DFT results

[r2SCAN] Zr6CBi (space group R-3), on the lattice of Zr6CSb: density of states within about 0.2 eV of the Fermi level = 0.522 states/eV per atom, shear modulus (Hill average) = 58.08 GPa, Young's modulus (Hill average) = 149.5 GPa, elastic constant C11 = 196.6 GPa, elastic constant C12 = 70.18 GPa, elastic constant C13 = 79.85 GPa
[HSE06] Hg1 I1 Sb1 Se2 (space group C2/m): energy of formation = -0.31 eV/atom
[r2SCAN+D3(BJ)] C₄H₅N₃O₂ (space group P1): lattice constant b = 5.653 Å, lattice constant c = 6.062 Å, density = 1.624 g/cm³, mean distance to the nearest neighbour = 1.171 Å, shortest distance from H to its first shell of neighbours = 1.079 Å, longest distance from H to its first shell of neighbours = 1.088 Å; vs lab value: a = 3.898, b = 5.723, c = 6.267 Å (single crystal, 104.8 K, single-crystal X-ray diffraction, on the paper's own axes)
[PBEsol] Ba4 Ge3 O12 Sn1 (space group P1), (001) biaxial strain, ε = -1%: volume = 16.8 Å³/atom
[PET-OMAD-S (machine-learned potential)] Al1 Pt7 (space group Fm3̄m): longitudinal speed of sound in a polycrystal = 4.175 km/s, transverse speed of sound in a polycrystal = 1.871 km/s, elastic Debye temperature = 255.9 K
[PBEsol] Nb1 Pd12 Ti1 V2 (space group I4/mmm): density of states within about 0.4 eV of the Fermi level = 0.783 states/eV per atom, largest spin moment on one atom = 1.649 μB
[r2SCAN] BaCdTiSe4 (space group P21/m), -1% biaxial strain in the (100) plane: lattice constant a = 6.454 Å, lattice constant b = 7.473 Å, lattice constant c = 8.687 Å, density = 5.013 g/cm³, mean distance to the nearest neighbour = 2.547 Å, shortest distance from Ti to its first shell of neighbours = 2.385 Å
[Stillinger-Weber (force field)] Hg5 Se3 Te4 Zn2 (space group R3m): lowest optical phonon at the zone centre (negative if imaginary) = 18.46 cm⁻¹